| Formula | Symmetry | System | Functional | Remark | Result | measured |
|---|---|---|---|---|---|---|
| orthorhombic CrSi2 | Fddd, No. 70 | - | rev-vdW-DF2 | - | average volume per atom 12 Å3/atom | CrSi2 (P6422): volume 12.02 Å³/atom (diffraction) |
| zinc-blende GaN | F-43m | - | PET-OMAD-S (machine-learned potential) | - | aggregate shear-wave velocity VS 4.047 km/s; elastic Debye temperature θD 595.6 K | GaN (P63mc): transverse speed of sound 4.444 km/s (single crystal, average of measured single-crystal elastic constants); GaN (wurtzite, P63mc): Debye temperature 600 K |
| cubic GdRu2 | Fd-3m, No. 227 | - | PBEsol | not the ground state | average volume per atom 17 Å3/atom | - |
| monoclinic ordered Mg0.25Cd0.75Te0.5S0.25Se0.25 | Pm, No. 6 | - | PBEsol | - | polycrystalline longitudinal sound velocity 3.562 km/s; aggregate shear-wave velocity VS 1.662 km/s; elastic Debye temperature θD 180.0 K | - |
| tetragonal Nb8Hf | I4/mmm, No. 139 | - | r2SCAN | - | average volume per atom 18 Å3/atom | - |
| Zn2SiO4-III | Pnma, No. 62 | (010) in-plane biaxial strain of -0.5% | PET-OMat-S (machine-learned potential) | - | average volume per atom 13 Å3/atom | unstrained Zn2SiO4 (R-3): volume 12.52 Å³/atom (diffraction) |
| tetragonal LaNiGe2Si | I4mm, No. 107 | - | LDA | - | electronic density of states near the Fermi level (within about 0.2 eV) 0.252 states/eV per atom | - |
| ZrSc3Au4 | I4mm | - | PBEsol | doubtful: the cell and its end members may not have kept one structure | ΔE_mix vs. P4/nmm ZrAu and P4/nmm ScAu 37.13 meV/atom | - |
| monoclinic MgPb2SnTe4 | P2/m, No. 10 | - | r2SCAN | - | E_form -0.5 eV per atom | - |
| monoclinic wolframite-type CuWO4 | P2/c | - | r2SCAN | not the ground state | wavenumber of the lowest-lying optical phonon at the Brillouin zone centre (negative if imaginary) 98.42 cm-1 | - |
| Y3Ru2Au | P4/mmm | -1.5% uniaxial strain along [100] | PET-OMAD-S (machine-learned potential) | - | strain energy per atom 1.804 meV/atom; σ (uniaxial, tension positive) -1.947 GPa | - |
| Sr2AgIn3 | Cm | - | r2SCAN | - | average volume per atom 29 Å3/atom | - |
| rhombohedral NiPtCl6 | R-3, No. 148 | - | BLYP | - | highest spin magnetic moment among all atomic sites 1.330 μ_B | - |
| tetragonal VMoN | P4/nmm, No. 129 | in the unit cell of NbMoN | r2SCAN | - | nearest-neighbor distance averaged over all atoms 2.112 angstrom; average V-site bond length (5 nearest neighbors) 2.189 angstrom | - |
| monoclinic Sn3S4Se2 | C2/m, No. 12 | uniaxial strain ∥ [010]: -1.5% | LDA | - | strain energy per atom 1.885 meV/atom; σ (uniaxial, tension positive) -1.790 GPa | - |
| triclinic ordered YAl0.5In0.5I4 | P-1, No. 2 | - | LDA | - | VRH shear modulus G 8.43 GPa; modulus of elasticity (Hill average) 21.23 GPa; largest normal-mode wavenumber at the simulation cell's Brillouin-zone center 191.3 cm-1; ν (Hill average) 0.258 | - |
| monoclinic LaYSc2Au4Si4 | C2/m, No. 12 | - | PET-OMAD-S (machine-learned potential) | - | B0 103 GPa | - |
| K2Ca2BiAs | P4mm | - | MACE-MPA-0+D3(BJ) (machine-learned potential) | - | VRH shear modulus G 13.15 GPa; modulus of elasticity (Hill average) 33.92 GPa; elastic stiffness coefficient c11 50.95 GPa; elastic stiffness coefficient c12 12.92 GPa; elastic stiffness coefficient c13 18.42 GPa; elastic stiffness coefficient c33 40.46 GPa | - |
| orthorhombic ordered CsLaZn0.5Cd0.5S3 | Amm2, No. 38 | - | r2SCAN+D4 | doubtful: it includes the strain energy of another functional's geometry | E_form -1.8 eV per atom | - |
| tetragonal TaZnAl2 | I-4m2, No. 119 | - | HSE06 | doubtful: it includes the strain energy of another functional's geometry | E_form -0.2 eV per atom | - |
| Ta2Si | I4/mcm | - | PBEsol | without LO-TO splitting | highest phonon wavenumber at q = 0 (without LO–TO splitting) 438 cm-1 | - |
| trigonal TaTiSn2C4 | P3m1, No. 156 | - | r2SCAN | without LO-TO splitting | highest phonon wavenumber at q = 0 (without LO–TO splitting) 665 cm-1 | - |
| orthorhombic Ag2ScF5 | Immm, No. 71 | - | CAM-B3LYP | - | calculated Eg^dir 6.808 eV | - |
| orthorhombic Sr2CuO3 | Immm, No. 71 | (001) in-plane biaxial strain of +1.2% | HSE12 | - | wavenumber of the lowest-lying optical phonon at the Brillouin zone centre (negative if imaginary) 117.2 cm-1 | - |
| trigonal Al6P5Sb | P3m1, No. 156 | - | PBEsol | - | average volume per atom 22 Å3/atom | - |
| monoclinic Cu2ZrSTe2 | C2/m, No. 12 | - | r2SCAN | - | a 19.66 angstrom; lattice constant b 4.013 angstrom; length of lattice vector c 7.252 angstrom; volumetric mass density 5.936 g/cc; nearest-neighbor distance averaged over all atoms 2.484 angstrom; conventional-cell β 98.59 ° | - |
| hexagonal AgF3 | P6322, No. 182 | - | PBEsol | - | average volume per atom 14 Å3/atom | - |
| rhombohedral CdSnS2 | R-3m, No. 166 | - | PET-OMat-S (machine-learned potential) | - | E_form -0.5 eV per atom | - |
| monoclinic ordered CdBr1.5Cl1.5 | C2, No. 5 | under 1.5 GPa | r2SCAN | - | average volume per atom 28 Å3/atom | - |
| tetragonal BaMgBiH | P4/nmm, No. 129 | - | vdW-DF3-opt1 | - | E_form -0.7 eV per atom | - |
| Ta4C3O | Pm-3m | - | HSE06 | doubtful: it includes the strain energy of another functional's geometry | E_form -0.8 eV per atom | - |
| Cu3In3SiSe8 | P-4 | - | GW (G0W0 from r2SCAN) | - | calculated Eg^dir 0.925 eV | - |